Simulation summary

At the r2SCAN level, a (100)-oriented monoclinic SrWN3 surface (P21/c) (remark: may be polar) shows a surface energy γ of 0.65 J/m².
According to r²SCAN+rVV10, a (111)-oriented orthorhombic NbPdGe surface (Pnma) has a surface energy γ of 2.16 J/m².
According to r²SCAN+rVV10, orthorhombic ordered Rb0.5K0.5Te (Pmc21) has a B_0 of 18 GPa.
According to r²SCAN+rVV10, a (10-1)-oriented monoclinic Ag2MgSiS4 surface (Pc) has a surface energy γ of 0.60 J/m².
At the r2SCAN level, cubic LiMg6GaO8 (Fm-3m) shows a cell volume per atom of 9.2 Å3/atom.
According to r2SCAN, monoclinic K2BeO2 (P21/c) has a net magnetic moment μ of 0.00 Bohr magnetons per atom.
At the r²SCAN+rVV10 level, Gd2Zr2O7 (Fd-3m) shows an electron effective mass of 0.81 mₑ.
According to r²SCAN, against HSE06's band edges, the point defect Co_i in orthorhombic BTO has a deepest defect transition level, from the nearer of the VBM and CBM of 1.75 eV.
At the band alignment (HSE06, as a correction to r²SCAN+rVV10) level, the (111) surface of elpasolite Cs2NaScF6 (Fm-3m) (remark: about 1.7 eV more on a face of like energy) shows a HSE06 driving force for water oxidation at pH 7 of 2.73 eV.
At the r2SCAN level, tetragonal CaFe2Si2 (I4/mmm) shows a net magnetic moment μ of 0.00 Bohr magnetons per atom.
According to an estimate of Ce³⁺'s light (r²SCAN+U ΔSCF and a learned potential's force constants, scaled to measurement), trigonal Ca3Al3SbSi2O14 (P321) has a predicted energy of the 5d–4f luminescence of Ce³⁺ of 3.21 eV.
At the r²SCAN+rVV10 level, cubic UNi4Zn (F-43m) shows a net magnetic moment μ of 0.00 Bohr magnetons per atom.
At the r2SCAN level, a (331)-oriented pyrochlore yttrium dititanate surface (Fd-3m) shows a surface energy γ of 1.30 J/m².
According to r2SCAN, a (011)-oriented orthorhombic La5N4 surface (Immm) has a surface energy γ of 0.64 J/m².
At the r2SCAN level, ScTi2O5 (Cmcm) shows a cell volume per atom of 12.1 Å3/atom.
According to RPBE, a (100)-oriented cubic Sr6BiO8 surface (Fm-3m) has a RPBE-calculated oxygen adsorption energy ΔE_O* of 1.84 eV.
At the r2SCAN level, a (213)-oriented tetragonal Pd3Hg surface (I4/mmm) shows a surface energy γ of 1.37 J/m².
According to r2SCAN, tetragonal CuHg2AlS4 (I-4) has a CB to CB+1 separation ΔE at the CBM k-point of 1.76 eV, a minimum VB1–VB2 splitting over states near the VBM of 0.00 eV, a smallest principal effective mass of holes of 1.14 mₑ, a highest hole effective mass in any crystal direction of 1.25 mₑ, a splitting between the spin-up and spin-down valence band maxima of 0.00 eV and a splitting between the top two valence bands at the VBM of 0.00 eV.
According to r²SCAN+rVV10, orthorhombic HfAsSe (Immm) has a B_0 of 108 GPa.
At the r2SCAN level, tetragonal CaMnGe (P4/nmm) shows a net magnetic moment μ of 0.00 Bohr magnetons per atom.
At the r2SCAN level, monoclinic In12(PClF5)(PF6)11 (Cm) shows a ρ_calc of 3.56 g/cm3, an energy above the lowest-energy combination of other phases of 40 meV per atom and a cohesion energy of 3.99 eV per atom.
According to a hydrogen-like model (on r²SCAN's band mass), the point defect Cu_i in wurtzite cadmium selenide (remark: a hydrogen-like estimate) has a donor depth below E_c of 0.02 eV and a deepest defect transition level, from the nearer of the VBM and CBM of 0.02 eV.
According to r2SCAN, Y3BBr3 (I4132) has a shear modulus μ of 32 GPa and a Young's modulus E of 79 GPa.
At the r2SCAN level, the (001) surface of Sr2(O2)F2 (C2/m) shows an E_vac − E_VBM of 4.90 eV.